Calculated properties

Calculations on In2GaP3 [Imm2] with HSE06@PBE yield a calculated bandgap energy of 1.61 eV.
Calculations on La2YLuO6 [Pm] (biaxial ε_∥ = -1.6%, (100) plane) with DFT (PBE) yield a calculated bandgap energy of 4.06 eV.
Calculations on ordered Si0.5Ge0.5 [Pm] with HSE06@PBE yield a calculated bandgap energy of 0.85 eV. In experiments on Si0.5Ge0.5 (alloy, amorphous), the optical gap is 1.45 eV (film, hydrogenated a-Si,Ge:H, about 50 at.% Ge, glow discharge, Tauc plot).
Calculations on thortveitite-type indium germanate [C2/m] (under biaxial strain of +3.6% in the (010) plane, other dimensions fixed) with mBJ yield a calculated bandgap energy of 3.37 eV. In the lab, unstrained In2Ge2O7 (C2/m) shows a band gap of 4.43 eV.
Calculations on SnPt2S3Se3 [P3m1] with HSE03 yield a calculated bandgap energy of 0.57 eV.
With PBE0@PBE, we obtain for GaAlO3 [R3c] (+0.8% strain applied along the [0001] axis) a calculated bandgap energy of 6.38 eV. As measured, GaAlO3 (alloy, R-3c) has a band gap of 6.45 eV (film, XPS energy-loss onset).
With DFT (PBE), we obtain for CoNi3Si8 [Cmmm] (+2% uniaxial strain along [001]) a calculated bandgap energy of 0.00 eV.
Calculations on ordered GaP0.5As0.5 [Pmm2] with HSE06@PBE yield a calculated bandgap energy of 1.80 eV. Experimentally, GaP0.5As0.5 (alloy, F-43m) has a band gap of 2.05 eV.
Calculations on CuGaAsCl [I2_12_12_1] (biaxial ε_∥ = -1.6%, (100) plane) with hybrid DFT (HSE06) yield a calculated bandgap energy of 1.29 eV.
Calculations on Lu2YSc3O9 [P3m1] (biaxial ε_∥ = -3%, (0001) plane) with hybrid DFT (HSE06) yield a calculated bandgap energy of 5.31 eV.
With DFT (LDA), we obtain for MgZnO2 [P3m1] (+1.5% biaxial strain in the (0001) plane, other dimensions held) a calculated bandgap energy of 1.75 eV. As measured, Mg0.5Zn0.5O (alloy) has a band gap of 4.5 eV (film, metastable solid solution).
Calculations on Pu2C3-type Lu2C3 [I-43d] with DFT (PBEsol) yield a calculated bandgap energy of 0.00 eV. In experiments on it, the band gap is 0 eV (Pu2C3 type, a metal, no gap).
Calculations on ZrVMn [Imma] (+1.5% uniaxial strain along [010]) with DFT (PBEsol) yield a calculated bandgap energy of 0.00 eV.
With DFT (PBEsol), we obtain for Cs2YAgCl6 [Fm-3m] (biaxial ε_∥ = -1%, (001) plane) a calculated bandgap energy of 3.63 eV.
Calculations on HfTaNbZrO8 [Cmm2] (+3% uniaxial strain along [100]) with DFT (PBE) yield a calculated bandgap energy of 0.00 eV.
With DFT (r2SCAN), we obtain for a sheet of ordered Hf0.5Zr0.5Si0.5Ge0.5Te4 (uniaxial strain of +1% parallel to the shortest primitive vector) a calculated bandgap energy of 1.07 eV.
Calculations on Li2RhScO4 [P-3m1] with LAK yield a calculated bandgap energy of 1.65 eV.
Calculations on rutile hafnium oxide [P4_2/mnm] (under 6 GPa pressure) with WC yield a calculated bandgap energy of 4.01 eV. Measurements on HfO2 (phase not stated) at ambient pressure find a band gap of 5.8 eV (approximate).
With hybrid DFT (HSE06), we obtain for lithium indium oxide [P6_3/mmc] a calculated bandgap energy of 3.44 eV. Measurements on LiInO2 (tetragonal, I41/amd) find a band gap of 4.0 eV (powder, UV-vis diffuse reflectance).
Calculations on Ca5ZnO6 [P-6m2] with DFT (PBE) yield a calculated bandgap energy of 2.36 eV.
Calculations on ordered RuCl1.5Br1.5 [Amm2] (biaxial ε_∥ = +0.8%, (001) plane) with rVV10 yield a calculated bandgap energy of 0.00 eV.
With PBE0@PBE, we obtain for ordered Ba0.5Sr0.5ZrO3 [P4/mmm] (under 8 GPa pressure) a calculated bandgap energy of 5.86 eV.
Calculations on ordered Sn0.5Ge0.5O2 [Cmmm] with hybrid DFT (HSE06) yield a calculated bandgap energy of 2.93 eV.
Calculations on WMo3N4 [C2/m] with DFT (r2SCAN) yield a calculated bandgap energy of 0.00 eV.
Calculations on iodine trifluoride [Cmc2_1] with r2SCAN+rVV10 (remark: doubtful) yield a calculated bandgap energy of 1.89 eV.
With LAK, we obtain for Zr3GeO8 [Pmmm] a calculated bandgap energy of 2.00 eV.
With DFT (PBEsol), we obtain for Sr2TiSnO6 [P4/mmm] a calculated bandgap energy of 2.90 eV.
Calculations on ScGa2AlO6 [R3] (+3% biaxial strain in the (0001) plane, other dimensions held) with DFT (PBE) yield a calculated bandgap energy of 3.03 eV.
With DFT (PBEsol), we obtain for Ga3N2As [I-4m2] a calculated bandgap energy of 0.00 eV.
Calculations on AlBNP [P-6m2] (keeping the GaBNP lattice) with HSE06@PBE yield a calculated bandgap energy of 1.32 eV.
With PBE0, we obtain for ordered LaTa0.5Nb0.5O4 [P2] (-0.5% strain applied along the [001] axis) a calculated bandgap energy of 5.82 eV.
With GW (G₀W₀@PBE), we obtain for 2H-tungsten ditelluride [P6_3/mmc] (biaxial ε_∥ = +1.5%, (0001) plane) a calculated bandgap energy of 1.09 eV. When WTe2 (1T') is measured, the band gap is 0.06 eV (monolayer, film, epitaxial, approximate, spin-orbit gap, STS and ARPES).